Simulation summary

Compound, Space group, Case, Theory, Remark, Result, experimental value
Mg3ZnTe4, I-42m, temperature: 300, r2SCAN+rVV10, -, "LTC in the direction of easiest heat flow at 300 K from the phonon Boltzmann equation at the r2SCAN level 11.15 W/m·K; isotope-pure κph at T = 300 K, averaged over directions (BTE, r2SCAN) 11.43 W/m·K; 4-phonon to total scattering rate ratio for heat-carrying modes (phonon BTE, r2SCAN, 300 K) 18.3 %; mean free path above which phonons carry half of the heat at 300 K (Boltzmann transport, r²SCAN) 230.9 nm; lattice contribution to the thermal conductivity along a at 300 K (Boltzmann transport, r2SCAN functional) 11.15 W/m·K; phonon thermal conductivity along b at 300 K from r²SCAN Boltzmann transport calculations 11.15 W/m·K", -
Ge1 P4 Si1 Zn2, "I-4, tetragonal", -, r2SCAN+rVV10, -, "lattice contribution to the thermal conductivity along a at 300 K (Boltzmann transport, r2SCAN functional) 33.35 W/m·K; phonon thermal conductivity along b at 300 K from r²SCAN Boltzmann transport calculations 33.35 W/m·K; κL along c at 300 K (r2SCAN-BTE) 31.17 W/m·K; mean free path above which phonons carry half of the heat at 300 K (Boltzmann transport, r²SCAN) 641.4 nm; isotope-pure κph at T = 300 K, averaged over directions (BTE, r2SCAN) 34.05 W/m·K; 4-phonon to total scattering rate ratio for heat-carrying modes (phonon BTE, r2SCAN, 300 K) 6.5 %", -
Ca1 Ge4 O9, "P321, trigonal", -, "r2SCAN, averaged at 300 K, over all directions", -, average hole effective mass 11.75 mₑ, -
Ga1 O3 Sc1, "C2/m, monoclinic", -, GGA-PBEsol, -, density 4.61 g/cm3; energy relative to competing phases 10 meV/atom, -
Ba2 F1 In1 O3, "P4/nmm, tetragonal", -, r²SCAN, -, calculated VBM–CBM gap 2.83 eV, "band gap = 4.28 eV (powder, diffuse reflectance)"
SiNCl, Pca21, -, HSE06 with spin-orbit coupling, -, "HSE06 lowest direct band gap minus fundamental band gap, both including spin–orbit coupling 0.00 eV; HSE06 overall share of valence-band-edge spins along a single axis 100 %; valley splitting Δv of the valence band edge at the HSE06 level 0.000 meV; relative weight of the Rashba component in the HSE06 conduction-band-edge spin texture 0.00 %; Rashba contribution to the spin texture at the valence band edge (HSE06) 50 %", -
Hg2 O4 Pb1, "Pbam, orthorhombic", temperature: 300, Boltzmann equation in r2SCAN, -, mean relative phonon linewidth at 300 K (r2SCAN) 5.5 %; off-diagonal share of the lattice thermal conductivity at 300 K from r2SCAN Boltzmann transport 19.60 %, -
Cu2 Ga1 In1 Se4, "I-4, tetragonal", -, r²SCAN, -, magnetic moment per atom 0.00 μ_B/atom, -
Pr4 Sn1 Te3(1 0 5) surface, "I4/mmm, tetragonal", -, r²SCAN, -, work function 3.08 eV, -
CaGe2, P63mc, (20-21) surface, r²SCAN, -, E_surf 0.86 J m-2, -
Ge1 Hg2 P4 Si1, "I-4, tetragonal", "temperature: 300, mass of: Hg, mass: 60.7", "Boltzmann equation in r2SCAN, with Hg's mass set to 60.7", -, "relative coherence contribution to the lattice thermal conductivity at 300 K (BTE, r2SCAN, one element's mass changed) 1.95 %; four-phonon contribution to the total scattering rate of heat-carrying phonons at 300 K with one element's mass modified (BTE, r2SCAN) 17.7 %; mean free path Λ50 at which the normalized cumulative κ_lat reaches 0.5 (r²SCAN BTE, one element's mass modified, T = 300 K) 170.7 nm; lattice thermal conductivity along the a axis at 300 K from the Boltzmann transport equation in r2SCAN with the atomic mass of one element changed 5.59 W/m·K; phonon thermal conductivity along the b axis at T = 300 K from r²SCAN Boltzmann transport calculations with the mass of one atomic species modified 5.59 W/m·K; phonon thermal conductivity in the c direction at 300 K from the BTE with r2SCAN force constants and one element assigned a different mass 5.23 W/m·K", -
Li1 Sb1 Sr1, "Pnma, orthorhombic", -, r2SCAN+rVV10, -, density 4.41 g/cm3; energy relative to competing phases -86 meV/atom; cohesive energy 3.25 eV per atom, -
Al4 C4 Si1, "Pnma, orthorhombic", temperature: 300, Boltzmann equation in the hybrid HSE06, -, "HSE06 lattice thermal conductivity κ_lat at 300 K, averaged over x, y and z 21.13 W/m·K; mean relative phonon linewidth at 300 K (BTE, HSE06) 1.58 %; ratio of coherences' conductivity κC to total lattice thermal conductivity at 300 K (Boltzmann equation, HSE06) 3.53 %", -
Ga1 Nd1 Sb2, "I-42d, tetragonal", -, "r2SCAN+rVV10, with independent particles", -, "film extinction coefficient at 193 nm 2.35; n (film, λ = 193 nm) 0.94", -
C4 Ru1 Sc3, "Immm, orthorhombic", -, r²SCAN, -, density 5.12 g/cm3; energy relative to competing phases -93 meV/atom; cohesive energy 6.69 eV per atom; density of states at the Fermi energy 0.32 per eV per atom, -
Ag1 Ba1 Zn1, "P6_3/mmc, hexagonal", -, r²SCAN, -, formation energy -0.25 eV per atom, -
Cu1 In3 P2 Te2, "P-4m2, tetragonal", -, r2SCANh, -, magnetic moment per atom 0.00 μ_B/atom, -
Ga9 Mg2 Pr3, "Immm, orthorhombic", -, "Meep, on r2SCAN", -, WGP extinction ratio at 248 nm 23.1 dB; pass-axis transmittance of the wire grid at 248 nm 54 %, -
Ba3 Lu2 O6, "I4/mmm, tetragonal", -, r²SCAN, -, density 7.20 g/cm3; energy relative to competing phases 16 meV/atom; cohesive energy 6.16 eV per atom, -
Cr2 Mn1 Se4, "C2/m, monoclinic", -, r²SCAN, -, formation energy -0.87 eV per atom, -
As2 Cu4 Sr1(11-20) surface, "R-3m, rhombohedral", -, r2SCAN+rVV10, -, work function 3.90 eV, -
CuAl2-type Ta2Ni, I4/mcm, spin-orbit: if heavy, "Ziman's formula (on r2SCAN's electron-phonon coupling, with PBEsol's spin-orbit correction)", -, "phonon-limited TCR at 300 K (r2SCAN, including any SOC correction) 0.358 % per K", -
Ba1 Cu1 S3 Sc1, "Cmcm, orthorhombic", -, HSE, -, calculated minimum direct band gap 2.04 eV; density 4.43 g/cm3; energy relative to competing phases -58 meV/atom, "optical gap = 2.06 eV (at an unstated temperature, by diffuse reflectance, on a powder)"
MnN, F-43m, -, r²SCAN, -, density 5.22 g/cm3; energy relative to competing phases 149 meV/atom; cohesive energy 4.45 eV per atom; density of states at the Fermi energy 0.69 per eV per atom, -
ordered Mg0.5Cd0.5Te(1 1 2) surface, "P-4m2, tetragonal", -, r²SCAN, -, ionization energy 5.84 eV, -
Bi2NiO6, P42/mnm, -, r2SCAN+U, -, largest site-resolved magnetic moment 1.69 μB; saturation magnetization 0.00 T; energy gain of the FM state over the most stable alternative spin configuration -12 meV per magnetic atom, -
Pt2AlO6, P42/mnm, -, r²SCAN, the magnetic order is undecided, largest site-resolved magnetic moment 0.12 μB; saturation magnetization 0.09 T; unsigned degree of spin polarisation at EF 5 %; energy gain of the FM state over the most stable alternative spin configuration 3 meV per magnetic atom, -
Al1 B1 W1, "Cmcm, orthorhombic", -, r²SCAN, -, shear modulus μ 160 GPa; Young's modulus 395 GPa, -
Cu4 Y1 Zn2(1 1 2) surface, "I4/mmm, tetragonal", -, r²SCAN, -, E_surf 1.43 J m-2, -
ordoñezite (ZnSb2O6), -, -, r²SCAN, -, LTC in the direction of easiest heat flow at 300 K from the phonon Boltzmann equation at the r2SCAN level 19.82 W/m·K; proportion of κ_lat remaining with grain-boundary scattering in 50 nm grains at 300 K (r²SCAN meta-GGA) 44.7 %, -
Mg1 N5 Ti4, "Immm, orthorhombic", -, G0W0@r2SCAN, -, hot-electron lifetime at 2 eV (G0W0) 2.6 fs; inelastic mean free path of electrons at 2 eV from one-shot GW 0.5 nm; inelastic mean free path of electrons at 5 eV from one-shot GW 0.3 nm; G0W0 quasiparticle lifetime of holes 2 eV below the Fermi level 6.9 fs; G0W0 hole inelastic mean free path at 2 eV 3.17 nm, -
ScTiN2, R-3m, gap: HSE06, "Meep, on PBEsol", -, best focus (BF) difference between two pitches on the photomask 5.5 nm; dense L/S contrast of the mask 97.6 %, -